First-principles data

1. orthorhombic SrHN (space group Cmcm, orthorhombic): mBEEF heat of formation -0.80 eV/atom
2. cubic VCrIrSi (space group F-43m, cubic): HSE (remark: doubtful: it includes the strain energy of another functional's geometry) heat of formation -0.45 eV/atom
3. trigonal ScIn2N3 (space group P-3m1, trigonal): GGA-PBEsol heat of formation -0.56 eV/atom
4. monoclinic Ba2AgSn2 (space group C2/m, monoclinic): GGA-PBEsol heat of formation -0.60 eV/atom
5. monoclinic SrAsP2 (space group Cm, monoclinic): r²SCAN heat of formation -0.75 eV/atom
6. monoclinic Ti2ZrMoSe8 (space group C2/m, monoclinic), isolated sheet, 1 layer: r²SCAN+rVV10 heat of formation -1.06 eV/atom
7. Sn2S3 (space group R-3): HSE (remark: doubtful: it includes the strain energy of another functional's geometry) heat of formation -0.30 eV/atom [experiment: Sn2S3 (orthorhombic, Pnma): formation enthalpy -263.6 kJ/mol (298 K)]
8. monoclinic Hf2Co4Ga3 (space group C2/m, monoclinic): WC (remark: doubtful: it includes the strain energy of another functional's geometry) heat of formation -0.40 eV/atom
9. monoclinic Bi2Sb4SeTe8 (space group C2/m, monoclinic): SG4 (remark: doubtful: it includes the strain energy of another functional's geometry) heat of formation -0.16 eV/atom
10. monoclinic Li4SnPbS4Se2 (space group Cm, monoclinic): HSE heat of formation -0.88 eV/atom
11. ZrNiBi (space group F-43m): r²SCAN heat of formation -0.37 eV/atom
12. CaLa4N4 (space group I4/m): r²SCAN+SOC (remark: doubtful: it includes the strain energy of another functional's geometry) heat of formation -1.31 eV/atom
13. orthorhombic H3InNF3 (space group Aem2, orthorhombic): PBEsol+D3(BJ) heat of formation -1.64 eV/atom
14. monoclinic Bi2Sb2S3Te3 (space group P2/m, monoclinic), isolated sheet, 1 layer: r²SCAN+D4 heat of formation -0.23 eV/atom
15. hexagonal Fe6BGe2 (space group P-62m, hexagonal): GGA-PBEsol heat of formation -0.24 eV/atom
16. rhombohedral Sc4RhPd2Au (space group R-3m, rhombohedral): r²SCAN heat of formation -0.95 eV/atom
17. hexagonal Hf3ZrIn3 (space group P6_3/m, hexagonal): r²SCAN heat of formation -0.21 eV/atom
18. orthorhombic La2OSe2 (space group Cmc2_1, orthorhombic): SevenNet-l3i5 (machine-learned potential) (remark: doubtful: it relaxed to a cell whose proportions differ from the given one's by over 8%) heat of formation -2.55 eV/atom
19. triclinic KAgReBrCl5 (space group P1, triclinic): TM (remark: doubtful: it includes the strain energy of another functional's geometry) heat of formation -0.91 eV/atom
20. trigonal TaNbC (space group P3m1, trigonal): r²SCAN+SOC heat of formation -0.68 eV/atom
21. scheelite-type lutetium(III) phosphate: DFT-LDA (remark: doubtful: it includes the strain energy of another functional's geometry) heat of formation -3.34 eV/atom [experiment: LuPO4 (I41/amd): formation enthalpy -1956 kJ/mol (powder, 298.15 K, oxide-melt solution calorimetry)]
22. Mo3Ru2Ni (space group P-6m2): MACE-MPA-0 (machine-learned potential) heat of formation 0.10 eV/atom
23. orthorhombic Ba3Rh3Cu2IrSn6 (space group F222, orthorhombic): PET-MAD-S 1.6 (machine-learned potential) heat of formation -0.52 eV/atom
24. In2Al2PAs3 (space group Cmm2): rSCAN heat of formation -0.52 eV/atom